[r2SCAN+rVV10 with HSE06 band edges] CaCN₂ (011̄2) with a hexagonal BN (0001) overlayer: valence band offset ΔE_v (positive if lower in CaCN₂) = -1.25 eV, conduction band offset ΔE_c (positive if lower in CaCN₂) = -0.590 eV
[r2SCAN meta-GGA] LiCu₂Sn intermetallic (P6₃/mmc, no. 194): heat of formation = -0.19 eV per atom
[r2SCAN+rVV10] Ru (0001)/Bi₂Al₄O₉ (010) (remark: this method failed a lab check: work of separation): work of separation = 0.577 J m-2
[r2SCAN+rVV10] Fddd Ag2SeO4(011) on F-43m GaSb(110): work of separation = 0.985 J m-2, shortest interfacial contact distance = 1.96 Å, interface dipole = 0.485 eV
[r2SCAN+rVV10 with HSE06 band edges] Ag (100)/CsF (100) stack (remark: this method failed a lab check: a barrier's change between two metals on one substrate): electron Schottky barrier = 3.18 eV, hole Schottky barrier = 4.17 eV
[r2SCAN+rVV10] Zr₅Ge₃ (101̄0)/bcc W (110): work of separation = 4.91 J m-2, shortest interfacial contact distance = 2.52 Å, contact potential V_c = -0.592 eV
[HSE06 + SOC] junction between InₓGa₁₋ₓAs (x = 0.875) and InₓAl₁₋ₓAs (x = 0.8125) grown on GaSb(001): conduction band offset ΔE_c (positive if lower in In₀.₈₇₅Ga₀.₁₂₅As) = 0.242 eV, valence band offset ΔE_v (positive if lower in In₀.₈₁₂₅Al₀.₁₈₇₅As) = 0.0870 eV, calculated E_g(In₀.₈₇₅Ga₀.₁₂₅As) = 0.218 eV, calculated E_g(In₀.₈₁₂₅Al₀.₁₈₇₅As) = 0.548 eV
[r2SCAN+rVV10] WB (001)/Au (100), fit 2: work of separation = 2.74 J m-2, shortest interfacial contact distance = 2.14 Å, contact potential V_c = -0.459 eV
[r2SCAN+rVV10 with HSE06 band edges] Fm-3m Cu(100) on P-421m AgYTe2(001) (remark: this method failed a lab check: a barrier's change between two metals on one substrate): electron Schottky barrier = 0.488 eV, hole Schottky barrier = 0.949 eV
[r2SCAN+rVV10 with HSE06 band edges] MoSe₂/HfS₂ van der Waals heterostructure (remark: this method failed a lab check: barrier for holes): valence band offset ΔE_v (positive if lower in MoSe₂) = -1.23 eV
[r2SCAN+rVV10] ZrNi₃ (101̄0)/PbSe (100), fit 3: shortest interfacial contact distance = 2.31 Å, interface dipole = -0.180 eV
[r2SCAN+rVV10] F-43m NdPdBi(110) on F-43m InP(110): work of separation = 1.22 J m-2, shortest interfacial contact distance = 2.47 Å, interface dipole = -0.944 eV
[r2SCAN meta-GGA] Sc₁₁Ir₄ intermetallic (Fm3̄m, no. 225): volume per atom = 19.8 A^3/atom [measured: volume 19.83 Å³/atom (diffraction)]
[r2SCAN+rVV10 with HSE06 band edges] Si (111) with a KAs (010) overlayer, fit 3: valence band offset ΔE_v (positive if lower in Si) = 0.158 eV, conduction band offset ΔE_c (positive if lower in Si) = 0.389 eV
[r2SCAN+rVV10] Tl(0001) on Hf-ended SrHfO3(010) (orthorhombic perovskite structure) (remark: this method failed a lab check: a work of adhesion's change between two substrates): work of separation = 0.640 J m-2, min(W_sep, 2γ_metal) = 0.638 J m-2, Young–Dupré contact angle = 68.9 degrees
[HSE06 + SOC] junction between ZnSe and Si₁₋ₓGeₓ (x = 0.875) grown on GaAs(110): valence band offset ΔE_v (positive if lower in Si₀.₁₂₅Ge₀.₈₇₅) = -1.49 eV, calculated E_g(ZnSe) = 2.32 eV, calculated E_g(Si₀.₁₂₅Ge₀.₈₇₅) = 0.764 eV
[r2SCAN+rVV10] ThO₂ (110)/CuInS₂ (110): work of separation = 1.28 J m-2, shortest interfacial contact distance = 2.03 Å, interface dipole = -2.80 eV
[r2SCAN+rVV10 with HSE06 band edges] LaGaO₃ (100) with a MgF₂ (100) overlayer: valence band offset ΔE_v (positive if lower in LaGaO₃) = -2.41 eV, conduction band offset ΔE_c (positive if lower in LaGaO₃) = 1.72 eV
[r2SCAN meta-GGA] CoMn/a-Al₂O₃ interface (remark: a learned potential made the glass): work function of the separated electrode = 4.14 eV, ideal work of separation with unrelaxed surfaces = 1.86 J m-2
[r2SCAN+rVV10 with HSE06 band edges] Fm-3m LiH(100) on I4/mmm Ba2ZrO4(001), fit 2: valence band offset ΔE_v (positive if lower in Ba₂ZrO₄) = 0.782 eV, conduction band offset ΔE_c (positive if lower in Ba₂ZrO₄) = 0.136 eV
[r2SCAN+rVV10 with HSE06 band edges] F-43m ZnSe(110) on R-3m KNdS2(10-14) (remark: 4f levels left out): valence band offset ΔE_v (positive if lower in KNdS₂) = 0.607 eV, conduction band offset ΔE_c (positive if lower in KNdS₂) = -0.124 eV
[r2SCAN+rVV10] Ag (111) in contact with TiAl-terminated Ti₃AlC (001): work of separation = 2.43 J m-2, min(W_sep, 2γ_metal) = 2.43 J m-2, Young–Dupré contact angle = 16.4 degrees, interfacial separation = 2.30 Å
[r2SCAN meta-GGA] In₃Ti/a-ZrO₂ interface (remark: a learned potential made the glass): work function of the separated electrode = 3.88 eV, ideal work of separation with unrelaxed surfaces = 0.879 J m-2
[r2SCAN+rVV10] VNi₃ (101)/cubic LaAlO₃ (110) (remark: this method failed a lab check: work of separation): work of separation = 2.39 J m-2